Q: What does PBEsol+D3 give for GaBSi$_4$P$_2$ (I$\bar{4}$)?
A: The formation energy from the elements is -0.06 eV per atom.

Task: estimate the DFT-r2SCAN result for MgAg$_3$Ga$_3$ (R$\bar{3}$).
Answer: formation energy from the elements -0.03 eV per atom

Q: What does DFT-r2SCAN give for Ta3Nb5 (Im-3m)?
A: The formation energy from the elements is 0.00 eV per atom.

Q: What does mBEEF give for CsRbO$_2$Cl (Cm) (remark: doubtful: it includes the strain energy of another functional's geometry)?
A: The formation energy from the elements is -1.42 eV per atom.

Task: estimate the PET-MAD-S 1.6 (machine-learned potential) result for MgRh3In2 (P4/mmm).
Answer: formation energy from the elements -0.55 eV per atom

Task: estimate the DFT-PBEsol result for Ba4Ta2O9 (P63/m).
Answer: formation energy from the elements -3.07 eV per atom

Q: What does PET-OMat-S (machine-learned potential) give for AgSbSeS$_2$ (Cm)?
A: The formation energy from the elements is -0.11 eV per atom.

Task: estimate the SevenNet-0 (machine-learned potential) result for Si$_2$N$_2$O (Cmc2$_1$).
Answer: formation energy from the elements -1.69 eV per atom
As measured, it has a formation enthalpy of -925 kJ/mol (sinoite, 298.15 K).

Task: estimate the DFT-r2SCAN result for Mg4Hf2Zr2Cu3AgIn4 (Cmm2).
Answer: formation energy from the elements -0.10 eV per atom

Q: What does DFT (LDA) give for HfCl$_4$ (P2/c) (remark: doubtful: it includes the strain energy of another functional's geometry)?
A: The formation energy from the elements is -2.03 eV per atom.
In experiments on it, the formation enthalpy is -2.05 eV/atom.

Q: What does DFT-PBEsol give for hexagonal BaTiO$_3$?
A: The formation energy from the elements is -3.21 eV per atom.
Experimentally, BaTiO3 (P4mm) has a formation enthalpy of -1659.8 kJ/mol (298 K).

Task: estimate the DFT-PBEsol result for Ga$_8$SiGe$_3$O$_4$ (C2).
Answer: formation energy from the elements -0.58 eV per atom

Task: estimate the PET-OMAD-S+D3(BJ) (machine-learned potential) result for La2P2SeS (Pnma).
Answer: formation energy from the elements -1.53 eV per atom

Q: What does DFT-r2SCAN give for B4TeSe3S4 (P1) (remark: doubtful: it includes the strain energy of another functional's geometry)?
A: The formation energy from the elements is -0.24 eV per atom.

Task: estimate the MACE-MPA-0+D3(BJ) (machine-learned potential) result for SrNbNO$_2$ (I4cm).
Answer: formation energy from the elements -2.39 eV per atom

Task: estimate the r2SCAN+SOC result for Pb3CdSnTe5 (Cm) (remark: doubtful: it includes the strain energy of another functional's geometry).
Answer: formation energy from the elements -0.38 eV per atom

Task: estimate the DFT-r2SCAN result for La3Pt2Ge4 (C2/m).
Answer: formation energy from the elements -1.11 eV per atom

Q: What does PET-OMAD-S (machine-learned potential) give for MgCd$_5$La$_8$Ge$_2$ (I4/mmm)?
A: The formation energy from the elements is -0.48 eV per atom.

Task: estimate the DFT (LDA) result for Hf$_3$ZrSe$_5$Te$_3$ (Cm).
Answer: formation energy from the elements -1.14 eV per atom

Task: estimate the WC result for Ba$_7$PbSi$_4$O$_{16}$ (Pm) (remark: doubtful: it includes the strain energy of another functional's geometry).
Answer: formation energy from the elements -3.01 eV per atom

Task: estimate the BEEF-vdW result for YScSn (P4/nmm) (remark: doubtful: it includes the strain energy of another functional's geometry).
Answer: formation energy from the elements -0.62 eV per atom

Task: estimate the PBEsol+D3 result for spinel CdAl$_2$O$_4$ (Fd$\bar{3}$m) (remark: doubtful: it includes the strain energy of another functional's geometry).
Answer: formation energy from the elements -2.56 eV per atom
Experimentally, it has a formation enthalpy of -1917 kJ/mol (298 K, Kubaschewski's thermochemical tables).

Q: What does DFT-PBEsol give for Hf3ZrN4 (P63/mmc)?
A: The formation energy from the elements is -1.99 eV per atom.

Task: estimate the vdW-DF2 result for Mg$_2$In$_9$Ga (P4/mmm) (remark: doubtful: it includes the strain energy of another functional's geometry).
Answer: formation energy from the elements 0.18 eV per atom